DFT results

| Crystal | Symmetry | Case | Method | Remark | Result | lab value |
|---|---|---|---|---|---|---|
| TiNbC | R3m | - | PET-OMAD-S (machine-learned potential) | - | incompressibility 165 GPa | - |
| BiHgLiF6 | P3, no. 143 | +1% uniaxial strain along [0001], other dimensions held | DFT-r2SCAN | without LO-TO splitting | highest optical phonon frequency at Γ 413 cm⁻¹ | - |
| InCsS2 | I4/mcm, no. 140 | - | DFT-PBEsol | - | mh* (harmonic average over directions) 0.681 m_e; modulus of rigidity (Hill average) 13.02 GPa; polycrystalline Young's modulus (Hill) 33.12 GPa; elastic constant C11 42.27 GPa; elastic constant C12 9.25 GPa | - |
| silica (SiO2) | I-42d, no. 122 | +1% uniaxial strain along [110] | SCAN+rVV10 | - | average volume per atom 14.8 Å^3/atom | unstrained SiO2 (P3221): volume = 12.55 Å³/atom (diffraction) |